First-principles data

SevenNet-0 (machine-learned potential) gives Mg$_{3}$Al$_{2}$N$_{4}$ (space group C2/c) (under biaxial strain of +2% in the (100) plane) a V/N of 11.2 Å³ per atom.
DFT (PBE) gives DyFe2CoGa2 (space group P6/mmm) a ΔE$_{f}$ of -0.27 eV atom⁻¹.
DFT (PBE) gives In2NAs (space group P3m1) (+0.75% biaxial strain in the (0001) plane) a strain perpendicular to the (0001) plane of -0.528 %.
DFT (PBE) predicts that BaCu2Se2 (space group I4/mmm) has a calculated E$_{g}$ of 0.42 eV. When BaCu2Se2 (Pnma) is measured, the optical gap is 1.8 eV (roughly, at room temperature, by optical transmission and diffuse reflectance, on a polycrystal).
DFT (PBE) predicts that PbGe2SiO8 (space group C2) (remark: doubtful) has a harmonic mean of the directional hole effective masses of 4.417 m_e.
PBE+D3(BJ) predicts that HfSnS$_{2}$Se$_{2}$ (space group Pm) has a V/N of 23.8 Å³ per atom.
SCAN predicts that an ultrathin sheet of SnCdSSe (biaxial in-plane strain ε = -1.6%) (remark: doubtful) has an electron affinity of 3.60 eV.
DFT (PBEsol) predicts that an ultrathin sheet of VFeBr$_{6}$ (biaxial in-plane strain ε = -0.8%) (remark: not the ground state) has a work function Φ of 5.49 eV.
hybrid DFT (HSE06) gives BaWO3 (space group Pm-3m) a calculated E$_{g}$ of 0.00 eV.
PET-MAD-S 1.6 (machine-learned potential) predicts that WTiGe2 (space group Pmm2) (-1.5% uniaxial strain along [001]) has a V/N of 15.6 Å³ per atom.
PW91 predicts that Ru$_{7}$Si$_{4}$ (space group P$\bar{6}$m2) has a near-Fermi-level density of states (DOS, window half-width ≈ 0.4 eV) of 0.999 states/eV per atom.
DFT (PBE) gives bismuth manganese trioxide (space group R3) (remark: not the ground state) a density of 8.245 g cm⁻³, a mean nearest-neighbour (NN) spacing of 2.030 angstrom, an a-axis lattice constant of 5.601 angstrom, a c lattice constant of 13.87 angstrom and a ⟨d⟩ from the Mn site to its 6 NNs of 2.042 angstrom. As measured, BiMnO3 (perovskite) has a density of 8.43 g/cm³ (from unit-cell volume).
DFT-LDA gives ordered In$_{0.375}$Ga$_{0.375}$Al$_{0.25}$Sb (space group P3m1) (remark: doubtful: it includes the strain energy of another functional's geometry) a ΔE$_{f}$ of -0.08 eV atom⁻¹.
GFN1-xTB (tight binding) predicts that HfTi$_{5}$N$_{6}$ (space group P$\bar{1}$) has a lowest ω$_{opt}$(Γ) (< 0 if imaginary) of 107.9 cm⁻¹.
DFT-LDA predicts that Ga$_{4}$Al$_{2}$P$_{3}$As$_{3}$ (space group P3m1) (remark: doubtful: it includes the strain energy of another functional's geometry) has a ΔE$_{f}$ of -0.40 eV atom⁻¹.
PBE+D3(BJ) gives ordered Al$_{0.5}$In$_{0.5}$N (space group P3m1) a V/N of 10.7 Å³ per atom.
DFT-LDA predicts that Sc$_{2}$ZrAs$_{2}$Se$_{2}$ (space group Pmmm) (under biaxial strain of +4.5% in the (010) plane, other dimensions fixed) has a near-Fermi-level density of states (DOS, window half-width ≈ 0.2 eV) of 0.472 states/eV per atom.
DFT (PBE) gives SrCa2F6 (space group I4/mmm) (+2% biaxial strain in the (001) plane, other dimensions held) a lowest ω$_{opt}$(Γ) (< 0 if imaginary) of 80.91 cm⁻¹, a mean electronic dielectric constant ε$_{∞}$ of 2.228, a zero-frequency electronic refractive index (directional average) of 1.493 and a birefringence n$_{∥}$ − n$_{⊥}$ relative to the optic axis of -0.005.
PBE+D3(BJ) gives InBAs$_{2}$ (space group R3) a V/N of 22.0 Å³ per atom.
DFT (PBE) predicts that AlGaZnO$_{4}$ (space group R3m) has an a-axis lattice constant of 3.156 angstrom, a c lattice constant of 26.05 angstrom, a density of 5.013 g cm⁻³, a mean nearest-neighbour (NN) spacing of 1.948 angstrom, a shortest Al–neighbor distance in the first coordination shell of 2.027 angstrom and a distance from aluminum to the furthest atom in its first coordination sphere of 2.050 angstrom.
HSE06@PBE gives ordered Ba$_{0.5}$Sr$_{0.5}$ZrO$_{3}$ (space group Pmm2) (-3% strain applied along the [100] axis) a calculated E$_{g}$ (direct) of 5.591 eV.
DFT (PBEsol) gives CaFe4O8 (space group R-3m) a net magnetization of 0.46 μB per atom.
r²SCAN+D3(BJ) gives AlB$_{3}$N$_{4}$ (space group Imm2) (under 6 GPa) a V/N of 8.8 Å³ per atom.
PET-OMAD-S+D3(BJ) (machine-learned potential) predicts that BaPbTi$_{2}$O$_{6}$ (space group Fm$\bar{3}$m) (remark: without LO-TO splitting) has a top zone-centre optical mode of 781 cm⁻¹.
rev-vdW-DF2 predicts that GeSi$_{3}$C$_{3}$Sn (space group R3m) has a near-Fermi-level density of states (DOS, window half-width ≈ 0.2 eV) of 0.240 states/eV per atom.
PW91 predicts that ordered PtPdGe$_{0.5}$Si$_{1.5}$ (space group Pm) has a near-Fermi-level density of states (DOS, window half-width ≈ 0.2 eV) of 0.244 states/eV per atom.
optB86b-vdW gives ZrW2N3 (space group I4/mmm) a near-Fermi-level density of states (DOS, window half-width ≈ 0.2 eV) of 0.527 states/eV per atom.
DFT (PBE) gives CaPb2Sb2 (space group P-3m1) (remark: doubtful: it includes the strain energy of another functional's geometry) a ΔE$_{f}$ of -0.28 eV atom⁻¹.
PBE0 predicts that ordered GaP$_{0.2}$As$_{0.8}$ (space group I$\bar{4}$) (under biaxial strain of -0.75% in the (001) plane) has a calculated E$_{g}$ of 1.98 eV. When unstrained GaP0.2As0.8 (alloy, F-43m) is measured, the band gap is 1.65 eV (300 K, direct, electroreflectance).
DFT (PBEsol) predicts that CsV$_{2}$P$_{2}$ (space group I4/mmm) (remark: doubtful: it includes the strain energy of another functional's geometry) has a ΔE$_{f}$ of -0.53 eV atom⁻¹.
PW91 predicts that ordered Mg$_{0.5}$Zn$_{0.5}$O (space group R$\bar{3}$m) has a calculated E$_{g}$ of 2.45 eV. Measurements on Mg0.5Zn0.5O (alloy) find a band gap of 4.5 eV (film).
DFT (r2SCAN) predicts that ZrHfO4 (space group C2/m) has a V/N of 14.2 Å³ per atom.